Computed values

cubic K2CaZnF6 (Fm-3m, #225) was studied in DD-r2SCANH+SOC, where its computed E_g (direct) equals 11.97 eV.

trigonal Cd4Hg2STe5 (P3m1, #156) was studied in PBE0-1/3, where its computed E_g (direct) equals 1.476 eV.

orthorhombic Ba5P4 (Cmce, #64) (+3% biaxial strain in the (001) plane, other dimensions held) was studied in DD-r2SCANH, where its computed E_g (direct) equals 2.034 eV.

Within r²SCAN, CsAgTe (P63/mmc) is found to have a computed E_g (direct) of 0.948 eV.

K2GeH6 (Fm-3m) (on the lattice of K2SiH6) was studied in HSE06, where its computed E_g (direct) equals 2.444 eV.

Within LDA, trigonal CdZn2Te3 (P31m, #157) is found to have a computed E_g (direct) of 0.684 eV.

Within r²SCAN, monoclinic Cd2MgSeTe2 (Cm, #8) is found to have a computed E_g (direct) of 1.550 eV.

tetragonal BeZnS2 (I-42d, #122) was studied in HSE06, where its computed E_g (direct) equals 4.158 eV.

Within EV93, rhombohedral LuSc2AlN4 (R3m, #160) is found to have a computed E_g (direct) of 1.500 eV.

Within r²SCAN, Ruddlesden-Popper Rb3Cd2Cl7 is found to have a computed E_g (direct) of 3.682 eV.

trigonal NaLi2YP2 (P-3m1, #164) (on the lattice of NaLi2AcP2) was studied in HSE06, where its computed E_g (direct) equals 2.047 eV.

tetragonal ZnWO4 (zinc tungsten oxide) (I41/a, #88) was studied in ωB97X, where its computed E_g (direct) equals 9.037 eV.

Within PBEsol+D3(BJ), tetragonal CsNaHgSe2 (I-4m2, #119) is found to have a computed E_g (direct) of 0.524 eV.

As measured, unstrained TaNO (C2/m) has a smallest direct gap of 2.59 eV (powder, optical). Within DD-r2SCANH, γ-TaNO (-2.4% biaxial strain in the (001) plane, other dimensions held) is found to have a computed E_g (direct) of 3.981 eV.

tetragonal MgCd2Be2Te5 (I-4m2, #119) (+2.25% shear strain between [001] and [110]) was studied in LDA, where its computed E_g (direct) equals 1.386 eV.

Within HISS, trigonal K3Ta2BiO9 (P-3m1, #164) is found to have a computed E_g (direct) of 4.619 eV, a Hill shear modulus of 127.8 GPa, a VRH-averaged elastic modulus E of 316.2 GPa, an elastic modulus C11 of 362.3 GPa, an elastic modulus C12 of 107.5 GPa and an elastic modulus C13 of 131.1 GPa.